With r²SCAN+rVV10, we obtain for orthorhombic Li2Si2O5 (space group #37) an atomic volume of 11.2 Å3/atom. When it is measured, the volume is 11.23 Å³/atom (293 K, diffraction).
With DFT (r2SCAN), we obtain for orthorhombic LuBO3 (space group #63) an atomic volume of 11.7 Å3/atom. Experiment gives LuBO3 (R-3c) a volume of 11.31 Å³/atom (diffraction).
With DFT (r2SCAN), we obtain for Nb6Mo2C7 (space group P4332) an atomic volume of 11.8 Å3/atom.
Calculations on tetragonal MgAl2Te4 (space group #121) with r²SCAN+rVV10 yield an atomic volume of 31.9 Å3/atom.
Calculations on cubic AuSn2 (space group #205) with DFT (r2SCAN) yield an atomic volume of 25.1 Å3/atom. When AuSn2 (Pbca) is measured, the volume is 23.72 Å³/atom (diffraction).
Calculations on Lu2CuAuSe4 (space group P3m1) with hybrid DFT (HSE06) yield an atomic volume of 24.0 Å3/atom.
Calculations on MgSnTe2 (space group P3m1) with r²SCAN+rVV10 yield an atomic volume of 33.7 Å3/atom.
With DFT (r2SCAN), we obtain for tetragonal MgRh2Al (space group #123) an atomic volume of 14.0 Å3/atom.
With DFT (r2SCAN), we obtain for hexagonal KRh6Sb4 (space group #187) an atomic volume of 18.4 Å3/atom.
With DFT (r2SCAN), we obtain for Zn8Ti3SnO16 (space group Pm) an atomic volume of 11.0 Å3/atom.
With r²SCAN+rVV10, we obtain for K2NaAlAs2 (space group Ibam) an atomic volume of 26.6 Å3/atom.
With DFT (r2SCAN), we obtain for Sc(IO3)3 (space group P63) an atomic volume of 15.9 Å3/atom. In experiments on Sc(IO3)3 (R-3), the volume is 14.67 Å³/atom (diffraction).